| Formula | Space group | System | lab value | Method | Remark | Result |
|---|---|---|---|---|---|---|
| Ag₂NaLiI₄ | I4̄2m | - | - | PET-MAD-S 1.6 (machine-learned potential) | - | B0 19 GPa |
| Al₂CuLiTe₄ | I4̄ | - | - | r²SCAN | - | directionally averaged hole effective mass (harmonic mean) 0.449 m_e |
| PbSnCo | Ima2 | - | - | PBEsol | - | cell volume per atom 19.0 Å3/atom |
| ZnBaGe | P6₃/mmc | biaxial ε∥ = +0.8%, (0001) plane | unstrained ZnBaGe (P63/mmc): volume 27.68 Å³/atom (diffraction) | HSE06 | - | cell volume per atom 28.3 Å3/atom |
| WMoGe₂Si₂ | Cmmm | - | - | HSE06 | doubtful: it includes the strain energy of another functional's geometry | enthalpy of formation -0.23 eV/atom |
| InCuTi | P6₃/mmc | - | - | PBEsol | - | N(E) within ~0.2 eV of EF 0.907 states/eV per atom; polycrystalline shear modulus in the Voigt-Reuss-Hill approximation 59.53 GPa; E_Hill 153.4 GPa; Poisson's ratio (Voigt–Reuss–Hill average) 0.289; longitudinal wave speed cL in a polycrystal 5.085 km/s; transverse wave speed cT in a polycrystalline solid 2.772 km/s |
| HfLiZn | P-6m2 | - | - | PBEsol | - | B0 75 GPa |
| CuAu-ordered InCuS₂ | P4̄m2 | biaxial ε∥ = -1%, (001) plane | - | HSE06 | - | minimum optical phonon frequency ω_min at the Γ point (imaginary modes negative) 68.19 1/cm |
| anti-NiAs-type RhB | - | - | - | r²SCAN | - | N(E) within ~0.2 eV of EF 0.121 states/eV per atom; polycrystalline shear modulus in the Voigt-Reuss-Hill approximation 114.1 GPa; E_Hill 303.0 GPa; C11 458.9 GPa; C12 214.3 GPa; C13 251.7 GPa |
| Ir₅Mo | Cmmm | at 4 GPa | - | PBEsol | without LO-TO splitting | highest Γ-point phonon frequency 236 1/cm |
| Au₂CaAs₂ | I4/mmm | - | - | PBEsol | - | cell volume per atom 20.6 Å3/atom |
| YCu3Ge | P4mm | - | - | HSE06 | - | B0 99 GPa |